DFT results

At the r2SCAN with independent particles and HSE06's gap level, orthorhombic Na₂AuAs (space group Cmcm) shows a photovoltaic efficiency limit for an absorber thickness of 100 nm of 20.1 %.

According to r2SCAN+U, LiNi3O4 (space group C2/m) has a harmonic CV per unit volume at 298 K from r2SCAN with a Hubbard U correction of 3.67 MJ/(m³·K).

At the evGW0 level, CdSiP2 (space group I-42d) shows a calculated band gap of 2.10 eV. Measurements on CdSiP2 (I-42d) find a band gap of 2.2 eV.

According to r2SCAN, orthorhombic Li₂NpS₃ (space group Cmmm) has an enthalpy of formation of -1.72 eV per atom.